First-principles data

Compound & Space group & System & expt. & Method & Result \\
\hline
orthorhombic magnesium aluminum titanium oxide (MgAl$_2$Ti$_3$O$_{10}$) & Amm2, orthorhombic & - & - & r2SCAN meta-GGA & electronic permittivity 4.27; lowest optical vibration at Γ 142 cm⁻¹; highest vibration at Γ, with the longitudinal shift 933 cm⁻¹; lowest polar vibration 144 cm⁻¹; static birefringence 2.31 \\
tetragonal Gd$_2$Y$_2$HO$_4$TeF & I$\bar{4}$m2, tetragonal & - & - & HSE06 hybrid DFT & calculated band gap 2.03 eV \\
orthorhombic zirconium tin oxide (ZrSn$_2$O$_6$) & Pnnm, orthorhombic & temperature: 300 & - & r2SCAN meta-GGA & lattice thermal conductivity along c at 300 K by the Boltzmann equation in r2SCAN 37.63 W/(m K) \\
24R-carborundum & R3m, rhombohedral & - & SiC (F-43m): formation enthalpy = -73.19 kJ/mol (298.15 K) & HSE06 hybrid DFT & formation energy -0.28 eV/atom \\
monoclinic BaLaTaVO$_6$ & Pc, monoclinic & - & - & r2SCAN+U & formation energy -3.29 eV/atom \\
monoclinic silver palladium gold oxide (AgPdAuO$_4$) & P2/m, monoclinic & - & - & r2SCAN meta-GGA & density 7.16 g/cm³; cohesive energy 3.40 eV/atom; states at Fermi level 0.103 per eV per atom \\
orthorhombic Sc$_2$TeS$_2$ & Immm, orthorhombic & temperature: 300 & - & r2SCAN+rVV10 & lattice thermal conductivity in its best direction at 300 K by the Boltzmann equation in r2SCAN 7.95 W/(m K); mean lattice thermal conductivity with one isotope of each element at 300 K by the Boltzmann equation in r2SCAN 6.66 W/(m K); share of the heat-carrying phonons' scattering that is by four-phonon collisions at 300 K by the Boltzmann equation in r2SCAN 17.7 %; free path beyond which half of the heat is carried at 300 K by the Boltzmann equation in r2SCAN 24.2 nm; lattice thermal conductivity along a at 300 K by the Boltzmann equation in r2SCAN 7.21 W/(m K); lattice thermal conductivity along b at 300 K by the Boltzmann equation in r2SCAN 7.95 W/(m K) \\
rhombohedral Ge$_3$Se$_4$ & R$\bar{3}$m, rhombohedral & - & - & r2SCAN, from the Fermi surface & mean plasma frequency in r2SCAN 3.42 eV \\
MnGeO4 & Cmmm & - & - & r2SCAN meta-GGA & magnetic moment 0.00 μB/atom \\
monoclinic SbAsTe$_3$ & C2/m, monoclinic & - & - & r2SCAN+rVV10 & shear modulus 19 GPa; Young's modulus 46 GPa \\
cubic scandium ruthenium zinc hydride (ScRuZnH$_6$) & F$\bar{4}$3m, cubic & - & - & r2SCAN meta-GGA & formation energy -0.24 eV/atom \\
Ba6CeO8 & Fm-3m & - & - & a learned potential, quasi-harmonic to first order, on a structure that the potential relaxed and DFT didn't & mean linear thermal expansion at 300 K by a learned potential 10.8 10⁻⁶/K; mean linear thermal expansion from 300 to 1000 K by a learned potential 11.5 10⁻⁶/K; mean Grüneisen parameter at 300 K by a learned potential 1.42; thermal pressure coefficient at 300 K by a learned potential 2.49 MPa/K; thermal expansion along a at 300 K by a learned potential 10.8 10⁻⁶/K; thermal expansion along b at 300 K by a learned potential 10.8 10⁻⁶/K \\
SbSe & P-3m1 & - & - & rev-vdW-DF2 & volume 27.9 Å³/atom \\
trigonal In$_2$GaGeS$_3$ & P$\bar{3}$m1, trigonal & - & - & HSE06+D3 & formation energy -0.55 eV/atom \\
Sc3PS3 & Pm-3m & - & - & r2SCAN+rVV10 & shear modulus 64 GPa; Young's modulus 158 GPa \\
LaVO4 & P21/c & - & - & r2SCAN meta-GGA & lattice thermal conductivity along a at 300 K by the Boltzmann equation in r2SCAN 2.63 W/(m K); lattice thermal conductivity along b at 300 K by the Boltzmann equation in r2SCAN 2.13 W/(m K); lattice thermal conductivity along c at 300 K by the Boltzmann equation in r2SCAN 2.38 W/(m K); free path beyond which half of the heat is carried at 300 K by the Boltzmann equation in r2SCAN 10.9 nm; mean lattice thermal conductivity with one isotope of each element at 300 K by the Boltzmann equation in r2SCAN 2.27 W/(m K); share of the heat-carrying phonons' scattering that is by four-phonon collisions at 300 K by the Boltzmann equation in r2SCAN 9.1 % \\
Mg8Ni3Mn2O13 & P1 & - & - & r2SCAN+U & density 4.62 g/cm³; energy above competing phases 22 meV/atom \\
tetragonal scandium telluride (ScTe$_4$) & P4/mcc, tetragonal & - & - & Eliashberg theory (on r2SCAN's linear response, with PBEsol's spin-orbit correction) & Sommerfeld coefficient γ in r2SCAN, with any correction for spin-orbit coupling 8.28 mJ/(mol K²); superconducting temperature by anisotropic Eliashberg theory in r2SCAN, with any correction for spin-orbit coupling 2.2 K; electron-phonon coupling λ 0.65; superconducting temperature by isotropic Eliashberg theory in r2SCAN, with any correction for spin-orbit coupling 2.1 K; London penetration depth without defects in r2SCAN, with any correction for spin-orbit coupling 88 nm; coherence length without defects in r2SCAN, with any correction for spin-orbit coupling 193 nm \\
tetragonal iron tetraboride & P4$_2$/nmc, tetragonal & - & - & r2SCAN meta-GGA & density 4.91 g/cm³; energy above competing phases 163 meV/atom; cohesive energy 5.83 eV/atom \\
rhombohedral NaSbTe$_2$ & R$\bar{3}$m, rhombohedral & carriers: electrons & - & PBEsol, with HSE06's band energies & electrons' density-of-states mass on HSE06's bands 0.25 mₑ \\
rhombohedral ordered Hf$_{0.5}$Ti$_{0.5}$N & R$\bar{3}$m, rhombohedral & - & - & anisotropic Eliashberg theory in r2SCAN & superconducting temperature by anisotropic Eliashberg theory in r2SCAN 11.4 K \\
chalcopyrite beryllium silicon nitride & I$\bar{4}$2d, tetragonal & temperature: 300, grain: 20 & - & Boltzmann equation in r2SCAN & mean lattice thermal conductivity at 300 K by the Boltzmann equation in r2SCAN 179.39 W/(m K); lattice thermal conductivity in its worst direction at 300 K by the Boltzmann equation in r2SCAN 166.61 W/(m K); ratio of the best direction's lattice thermal conductivity to the worst's at 300 K by the Boltzmann equation in r2SCAN 1.23; mean width of the phonons, as a share of their frequency, at 300 K by the Boltzmann equation in r2SCAN 0.14 %; share of the lattice thermal conductivity that is tunnelling between modes at 300 K by the Boltzmann equation in r2SCAN 0.35 %; mean lattice thermal conductivity in r2SCAN at 300 K in grains of 20 nm 26.5 W/(m K) \\
tetragonal silver copper vanadium selenide (AgCu$_2$VSe$_4$) & P$\bar{4}$2m, tetragonal & - & - & r2SCAN meta-GGA & magnetic moment 0.00 μB/atom \\
Co3RuB5 & Cmcm & pair: Co Ru & - & a learned potential, in random cells that it relaxed and DFT didn't & ordering energy by a learned potential, in cells that it relaxed and DFT didn't 14 meV per atom \\